Simulation summary

| Compound | Symmetry | Case | Method | Remark | Result | experiment |
|---|---|---|---|---|---|---|
| tetragonal SrTe2 | I4/mcm, No. 140 | (100) face, 6.9 Å film | r²SCAN | - | conduction band minimum below the vacuum level 3.85 eV | - |
| Sr2Cu2ZnO2Se2 | I4/mmm | (100) surface, 4.0 Å film | r2SCAN+D3(BJ)-ATM | - | calculated min. direct gap 0.359 eV | bulk Sr2Cu2ZnO2Se2 (I4/mmm): band gap = 2.16 eV (powder, diffuse reflectance) |
| rhombohedral CsTlO2 | R-3m, No. 166 | neutral Tl-on-Cs antisite defect, 28-atom cell | HSE06 | - | calculated widest band gap in the vicinity of the Fermi level 1.954 eV; calculated energy gap between occupied and unoccupied states 1.954 eV | - |
| orthorhombic HfP2S6 | Fdd2, No. 43 | Si on the P site, 1 in 8 | PBEsol | - | ΔE_sub 0.25 eV | - |
| La3Au8Al3 | P-1 | neutral Au vacancy (site 4 of 4), 28-atom cell | PBEsol | - | electronic density of states near the Fermi level (within about 0.4 eV) 0.545 states/eV per atom | - |
| orthorhombic Cu2SnS2Se | Cmc2_1, No. 36 | - | optB86b-vdW | doubtful: it includes the strain energy of another functional's geometry | E_form -0.36 eV per atom | - |
| monoclinic CdZn4SeS3Te | C2, No. 5 | - | r²SCAN | - | calculated E_gap 0.95 eV | - |
| tetragonal Ti3Fe2Cu | P4/mmm, No. 123 | - | r²SCAN | - | electronic density of states near the Fermi level (within about 0.4 eV) 0.640 states/eV per atom | - |
| SnGe5Si2 | Pmm2 | neutral Ge vacancy (next to 3 Ge and 1 Si), 32-atom cell, from the pure elements | LDA | doubtful: it includes the strain energy of another functional's geometry | E_form 2.88 eV | - |
| tetragonal HfTaSe | P4/nmm, No. 129 | neutral Se interstitial, 24-atom cell | r²SCAN | - | electronic density of states near the Fermi level (within about 0.4 eV) 0.306 states/eV per atom | - |
| NbTeSeI2 | C2/m | sheet, 1 layer | rev-vdW-DF2 | - | E_form -0.60 eV per atom | - |
| trigonal BaBr2 | P31m, No. 157 | neutral interstitial H, 27-atom cell | MS2 | - | calculated widest band gap in the vicinity of the Fermi level 1.851 eV; calculated energy gap between occupied and unoccupied states 1.851 eV | - |
| orthorhombic CdZn2Te3 | Imm2, No. 44 | (010) face, 19.7 Å film | LDA | doubtful: it includes the strain energy of another functional's geometry | specific surface energy 0.40 J m-2 | - |
| InAl3P4 | Pc | neutral P vacancy (site 3 of 4), 32-atom cell | PBEsol | doubtful: the moment doesn't fit the electron count, so bands are partly filled on this k-mesh | calculated widest band gap in the vicinity of the Fermi level 0.743 eV; calculated energy gap between occupied and unoccupied states 0.000 eV | - |
| triclinic Ti2TaNb3 | P-1, No. 2 | - | PET-OMAD-S (machine-learned potential) | - | volume 17.1 Å³/atom | - |
| rhombohedral Sc4PdZnAl2 | R-3m, No. 166 | - | r²SCAN | - | cell length a 4.748 Å; cell parameter along the c axis 23.23 Å | - |
| tetragonal Hf3ZrC2N2 | P4mm, No. 99 | neutral Hf vacancy defect (site 3 of 3), 32-atom cell | SCAN | - | electronic density of states near the Fermi level (within about 0.4 eV) 0.163 states/eV per atom | - |
| monoclinic CrCo5 | C2/m, No. 12 | (100) face, 14.7 Å film | MEAM (force field) | - | specific surface energy 2.01 J m-2 | - |
| orthorhombic NaAlF4 | Cmcm, No. 63 | - | HSE06 | - | calculated min. direct gap 9.208 eV | - |
| trigonal NbWSi3C5 | P3m1, No. 156 | neutral Nb vacancy defect, 40-atom cell | r²SCAN | - | electronic density of states near the Fermi level (within about 0.4 eV) 0.228 states/eV per atom | - |
| Mg2PtAg3 | P2/m | - | r²SCAN | - | electronic density of states near the Fermi level (within about 0.4 eV) 0.283 states/eV per atom | - |
| orthorhombic La2PtGe3 | Pmm2, No. 25 | - | PBEsol | - | electronic density of states near the Fermi level (within about 0.4 eV) 0.476 states/eV per atom | - |
| orthorhombic HfRhAs | Pnma, No. 62 | (010) face, 7.8 Å film | HSE06 | - | electronic density of states near the Fermi level (within about 0.2 eV) 0.330 states/eV per atom | - |
| monoclinic Zr2RhAu6 | C2/m, No. 12 | (100) face, 12.0 Å film | LDA | - | electronic density of states near the Fermi level (within about 0.2 eV) 0.664 states/eV per atom | - |
| orthorhombic Ga5Ge | Cmmm, No. 65 | (010) face, 11.9 Å film | LDA | - | calculated E_gap 0.00 eV | - |
| tetragonal CaMg2InO | P4/mmm, No. 123 | - | r²SCAN | doubtful: the cell and its end members may not have kept one structure | ΔE_mix vs. Pm-3m Ca3InO and Pm-3m Mg3InO 20.75 meV/atom | - |
| monoclinic LaCoC2 | Cc, No. 9 | (010) face, 10.8 Å film | AM05 | - | conduction band minimum below the vacuum level 2.51 eV | - |
| cubic KTaO3 | - | Se on the O site, 1 in 24 | r2SCAN+rVV10 | - | ΔE_sub 6.28 eV | - |
| tetragonal HfPdCu | I4mm, No. 107 | (110) face, 9.5 Å film | r²SCAN | - | electronic density of states near the Fermi level (within about 0.2 eV) 0.455 states/eV per atom | - |
| monoclinic NbV3Cu8 | C2/m, No. 12 | - | PBEsol | doubtful: it relaxed to a cell whose proportions differ from the given one's by over 8% | volume 12.3 Å³/atom | - |
| monoclinic InGa2AlS6 | C2/c, No. 15 | (001) face, 9.3 Å film | LDA | - | conduction band minimum below the vacuum level 4.92 eV | - |
| monoclinic KZnAsO4 | C2, No. 5 | - | DD-RSH-CAM | - | calculated E_gap 7.93 eV | - |